Calculated properties

compound & method & modulus of rigidity [GPa] & elastic modulus (E) [GPa] & transverse contraction ratio & mass density [g/cm3] & incompressibility K [GPa] & A^U & expt. \\
\hline
pyrite-type manganese disulfide & DFT (r2SCAN) & 39.2 & 98.1 & 0.25 & 3.56 & 65.9 & 0.02 & density = 3.4816 g/cm³ (hauerite, X-ray), bulk modulus = 65.9 GPa (pyrite, powder, 300 K, synchrotron XRD in diamond anvil cell) \\